Computed values

## ordered Ta<sub>0.5</sub>Nb<sub>0.5</sub>Ir<sub>3</sub> in P-6m2, under biaxial strain of +3% in the (0001) plane
SevenNet-0 (machine-learned potential) results
volume per atom: 15.4 Å³ per atom

## AlTa2W5 in Pm
MACE-MPA-0 (machine-learned potential) results
volume per atom: 16.3 Å³ per atom

## vanadium digermanide in Pnma
MACE-MPA-0 (machine-learned potential) results
volume per atom: 15.3 Å³ per atom

## Au-Cu compound Au<sub>5</sub>Cu<sub>3</sub> in I4mm
EAM (force field) results
volume per atom: 14.7 Å³ per atom

## cubic GeTe in Fm-3m, at 2 GPa
r2SCAN+SOC results
volume per atom: 25.8 Å³ per atom
measured: GeTe (Fm-3m) at ambient pressure: volume 27.27 Å³/atom (diffraction)

## Ga<sub>3</sub>Al<sub>3</sub>P<sub>4</sub>N<sub>2</sub> in P3m1, under biaxial strain of -2.4% in the (11-20) plane
PBEsol+D3(BJ)-ATM results
volume per atom: 16.0 Å³ per atom

## CB<sub>4</sub>Cl<sub>6</sub>O in R3m
rVV10 results
volume per atom: 20.8 Å³ per atom
measured: volume 22.69 Å³/atom (292 K, diffraction)

## ordered Zn<sub>0.75</sub>Hg<sub>0.25</sub>Se in Cm
Stillinger-Weber (force field) results
volume per atom: 24.0 Å³ per atom

## SnGe<sub>2</sub>SiSe<sub>8</sub> in P-4, under biaxial strain of +1% in the (100) plane
DFT-HSE06 results
volume per atom: 29.7 Å³ per atom

## tin cadmium sulfide (Sn<sub>3</sub>CdS<sub>4</sub>) in Pm-3m, under biaxial strain of -2.4% in the (001) plane
DFT-r2SCAN results
volume per atom: 22.5 Å³ per atom

## NiAs-type aluminium arsenide in P6<sub>3</sub>/mmc, under biaxial strain of -1% in the (0001) plane
DFT-r2SCAN results
volume per atom: 17.9 Å³ per atom
measured: unstrained AlAs (F-43m): volume 22.67 Å³/atom (diffraction)

## barium iridium oxide (Ba<sub>3</sub>IrO<sub>6</sub>) in C2/m, under biaxial strain of +1.2% in the (010) plane
DFT-PBEsol results
volume per atom: 16.6 Å³ per atom

## BaZnO2 in P3121, +2% uniaxial strain along [0001]
DFT-r2SCAN results
volume per atom: 16.9 Å³ per atom
measured: unstrained BaZnO2 (P3121): volume 17.00 Å³/atom (diffraction)

## Zr4Ti4CuAg3 in Cm, +1.5% biaxial strain in the (010) plane
DFT-PBEsol results
volume per atom: 18.3 Å³ per atom

## W-Au compound WAu<sub>5</sub> in P-62m, under biaxial strain of +1.2% in the (0001) plane
EAM (force field) results
volume per atom: 17.5 Å³ per atom

## Hf4CN3 in Cmmm
PET-MAD-S 1.6 (machine-learned potential) results
volume per atom: 11.9 Å³ per atom